Compound & Symmetry & System & Functional & Remark & Result & measured \\
\hline
tetragonal RhRuAl$_{2}$ & P4/mmm, tetragonal & - & DFT (PBE) & - & D(E) averaged from about 0.2 eV below to about 0.2 eV above E$_{F}$ 0.406 states/eV per atom; Fermi velocity averaged over the Fermi surface 5.767 10⁵ m/s & - \\
monoclinic SrZrCo$_{4}$As$_{4}$ & C2/m, monoclinic & AFM, alternating (110) planes & DFT (PBEsol) & - & D(E) averaged from about 0.2 eV below to about 0.2 eV above E$_{F}$ 1.167 states/eV per atom; maximum atom-resolved spin moment 0.003 μB; energy difference ΔE relative to the calculation started from ferromagnetic (FM) order 50.35 meV per Co atom & - \\
C15 ThRu$_{2}$ & - & - & AM05 & doubtful: the average over energy may be far from the value at the Fermi level itself, and can even change the other way & D(E) averaged from about 0.2 eV below to about 0.2 eV above E$_{F}$ 1.224 states/eV per atom & - \\
orthorhombic CoPtPdNi & Cmmm, orthorhombic & - & DFT (PBE) & - & D(E) averaged from about 0.2 eV below to about 0.2 eV above E$_{F}$ 1.258 states/eV per atom; electron spin polarization in an energy window around E$_{F}$ -62.37 %; maximum atom-resolved spin moment 1.950 μB & - \\
D03 Cu$_{3}$Sn & - & - & r2SCAN+D3(BJ) & - & D(E) averaged from about 0.2 eV below to about 0.2 eV above E$_{F}$ 0.198 states/eV per atom; Fermi velocity averaged over the Fermi surface 13.07 10⁵ m/s; total-energy difference E − E_Pmmn 56.67 meV atom⁻¹ & - \\
alpha-Sn & Fd-3m & - & PBEsol+D3(BJ) & - & D(E) averaged from about 0.2 eV below to about 0.2 eV above E$_{F}$ 0.056 states/eV per atom; Voigt–Reuss–Hill shear modulus 22.08 GPa; isotropic Young's modulus in the Voigt–Reuss–Hill (VRH) scheme 57.04 GPa; c$_{11}$ 66.12 GPa; c$_{12}$ 35.37 GPa; c$_{44}$ 28.15 GPa & C11 = 69 GPa (inelastic neutron scattering), C12 = 29.3 GPa (semiconducting form), C44 = 36.2 GPa (gray tin); Sn (I41/amd): Young's modulus = 55 GPa (polycrystal, rolled); Sn (body-centred tetragonal, I41/amd): shear modulus = 19 GPa \\
Sn2GePb5 & Pmm2 & +3% biaxial strain in the (001) plane & DFT-LDA & - & D(E) averaged from about 0.2 eV below to about 0.2 eV above E$_{F}$ 0.232 states/eV per atom & - \\
trigonal AgCuSn$_{2}$ & P3m1, trigonal & - & r2SCAN meta-GGA & - & D(E) averaged from about 0.2 eV below to about 0.2 eV above E$_{F}$ 0.415 states/eV per atom & - \\
hexagonal TiReTe$_{4}$ & P$\bar{6}$m2, hexagonal & at 4 gigapascals & rev-vdW-DF2 & - & D(E) averaged from about 0.2 eV below to about 0.2 eV above E$_{F}$ 0.795 states/eV per atom & - \\
NiCu2Al & R-3m & - & WC & - & D(E) averaged from about 0.2 eV below to about 0.2 eV above E$_{F}$ 0.631 states/eV per atom; Fermi velocity averaged over the Fermi surface 4.211 10⁵ m/s & - \\
HfC & Fm-3m & on the lattice of NbC & DFT-LDA & - & D(E) averaged from about 0.2 eV below to about 0.2 eV above E$_{F}$ 0.134 states/eV per atom; Voigt–Reuss–Hill shear modulus 251.0 GPa; isotropic Young's modulus in the Voigt–Reuss–Hill (VRH) scheme 624.5 GPa; c$_{12}$ 166.2 GPa; c$_{44}$ 196.6 GPa; aggregate shear-wave velocity V$_{S}$ 4.133 km/s & unstrained HfC (B1 NaCl, Fm-3m): C12 = 114 GPa (298 K), C44 = 180 GPa (298 K); unstrained HfC (Fm-3m): shear modulus = 179 GPa (ceramic, 298 K, self-bonded sintered compact); unstrained HfC (rock salt, Fm-3m): Young's modulus = 424 GPa \\
trigonal Sn$_{2}$HgSeTe$_{2}$ & P$\bar{3}$m1, trigonal & (0001) in-plane biaxial strain of -1% & WC & - & D(E) averaged from about 0.2 eV below to about 0.2 eV above E$_{F}$ 0.383 states/eV per atom & - \\
ThSbS & P4/nmm & on the lattice of ThSbSe & r2SCAN+SOC & doubtful & D(E) averaged from about 0.2 eV below to about 0.2 eV above E$_{F}$ 0.431 states/eV per atom & - \\
trigonal MoZrC$_{2}$ & P3m1, trigonal & - & DFT-LDA & - & D(E) averaged from about 0.2 eV below to about 0.2 eV above E$_{F}$ 0.472 states/eV per atom & - \\
rhombohedral Hf$_{3}$V$_{2}$N$_{5}$ & R$\bar{3}$m, rhombohedral & (0001) in-plane biaxial strain of +2% & DFT-LDA & - & D(E) averaged from about 0.2 eV below to about 0.2 eV above E$_{F}$ 0.525 states/eV per atom & - \\
tetragonal HfZrN$_{2}$ & P4/mmm, tetragonal & ε_[110] = -1.5%, uniaxial & DFT (PBE) & - & D(E) averaged from about 0.2 eV below to about 0.2 eV above E$_{F}$ 0.317 states/eV per atom; Fermi velocity averaged over the Fermi surface 9.828 10⁵ m/s; energy difference ΔE with respect to the unstrained lattice 4.688 meV atom⁻¹; axial stress under uniaxial loading (tensile positive) -8.351 GPa & - \\